DFT-r2SCAN gives Nb$_{2}$Mo$_{2}$CN$_{3}$ (space group P3m1) (uniaxial strain ∥ [0001]: -1.2%) an atomic volume of 10.6 Å³ per atom. DFT-r2SCAN gives MgZn6Te7 (space group R3m) (+0.75% biaxial strain in the (11-20) plane) a theoretical min. direct gap of 1.722 eV. LDA+SOC gives AuRh$_{7}$ (space group Fm$\bar{3}$m) an electronic density of states near the Fermi level (within about 0.2 eV) of 1.614 states/eV per atom. DFT-r2SCAN predicts that gallium selenide (space group I4/mmm) has an enthalpy of formation of -0.43 eV atom⁻¹. Measurements on GaSe (phase not stated) find a formation enthalpy of -161.2 kJ/mol, or -0.8354 eV/atom. PBEsol+DMFT gives Ta$_{8}$CoPd$_{3}$ (space group P4/mmm) a largest paramagnetic-state d-shell local moment at long times of 0.297 μ_B, a highest instantaneous on-site magnetic moment of the d electrons of 1.448 μ_B and a QP mass enhancement of 1.065. DFT-PBEsol predicts that CoPt2 (space group I41/amd) (spins ferromagnetic) has an enthalpy of formation of -0.07 eV atom⁻¹. rev-vdW-DF2 predicts that TiSnTe$_{4}$ (space group Cmc2$_{1}$) has an enthalpy of formation of -0.39 eV atom⁻¹. HSE06+D3 predicts that bromoform (CHBr3) (space group P63) (at 1.5 GPa) (remark: without LO-TO splitting) has a highest phonon wavenumber at q = 0 (without LO–TO splitting) of 3172 1/cm. DFT-r2SCAN predicts that SnNi3 (space group I4/mmm) has an electronic density of states near the Fermi level (within about 0.2 eV) of 0.897 states/eV per atom. EAM (force field) gives fcc copper an atomic volume of 11.8 Å³ per atom. In the lab, Cu (Fm-3m) shows a volume of 11.83 Å³/atom (diffraction). DFT-r2SCAN gives Co2Pd3Ni3 (space group Pm) an atomic volume of 12.4 Å³ per atom. DFT-r2SCAN predicts that Y4Ge3 (space group I-43d) (at 1.5 GPa) has an electronic density of states near the Fermi level (within about 0.4 eV) of 0.401 states/eV per atom. DFT-r2SCAN gives Cs$_{4}$RuO$_{4}$ (space group C2/m) (remark: doubtful) a directional harmonic mean hole mass ⟨1/m$_{h}$*⟩⁻¹ of 3.919 m_0. MACE-MPA-0 (machine-learned potential) predicts that In$_{2}$GaAlSb$_{4}$ (space group Amm2) has a VRH shear modulus G of 20.71 GPa, a Hill Young's modulus E$_{H}$ of 53.98 GPa, a Voigt-Reuss-Hill Poisson ratio ν$_{VRH}$ of 0.303, a Vickers hardness (empirical model) of 3.127 GPa, a v$_{L}$ (polycrystal) of 3.777 km s⁻¹ and a polycrystalline shear wave velocity of 2.007 km s⁻¹. r2SCAN+D3(BJ) gives Te$_{2}$AsPCl$_{2}$ (space group Cm) a B$_{0}$ of 22 GPa. DFT-PBEsol predicts that dimanganese nitride (space group Pnnm) ((001) biaxial strain, ε = +1%) has an electronic density of states near the Fermi level (within about 0.2 eV) of 0.763 states/eV per atom, a spin polarization ratio near the Fermi energy of 4.42 %, a maximum spin magnetic moment on a single atom of 1.694 μ_B, an E(ε) − E(0) of 1.971 meV/atom and a half-trace of the in-plane stress tensor (compression negative) of 3.762 GPa. Experimentally, unstrained Mn2N (ξ-Fe2N type, Pbcn) has an ordered moment of 1.4 μB (for Mn, 230 K, neutron diffraction). AM05 predicts that CoAg$_{3}$Au$_{3}$In$_{5}$ (space group P3m1) (remark: doubtful: it includes the strain energy of another functional's geometry) has an enthalpy of formation of 0.08 eV atom⁻¹. PET-OMat-S (machine-learned potential) predicts that PtGe$_{2}$SeTe$_{2}$ (space group Imm2) (remark: without LO-TO splitting) has a highest phonon wavenumber at q = 0 (without LO–TO splitting) of 246 1/cm. PET-OMAD-S+D3(BJ) (machine-learned potential) gives In3GaAl3N7 (space group R3m) an atomic volume of 12.5 Å³ per atom. rev-vdW-DF2 gives NbTi2SSe5 (space group P3m1) an electronic density of states near the Fermi level (within about 0.2 eV) of 0.460 states/eV per atom. GW (G₀W₀@LDA) gives InAlPAs (space group Pmm2) (uniaxial strain ∥ [001]: -1.5%) a theoretical min. direct gap of 1.562 eV. optB88-vdW predicts that W$_{2}$Ti$_{2}$Se$_{3}$Te$_{5}$ (space group P3m1) (remark: doubtful: it includes the strain energy of another functional's geometry) has an enthalpy of formation of -0.46 eV atom⁻¹. DFT-r2SCAN predicts that AgW3 (space group Fm-3m) has an atomic volume of 16.2 Å³ per atom. PET-OMat-S (machine-learned potential) gives Cr3Al4 (space group I4/mmm) (-1.6% biaxial strain in the (001) plane) an E(ε) − E(0) of 4.802 meV/atom and a half-trace of the in-plane stress tensor (compression negative) of -3.652 GPa.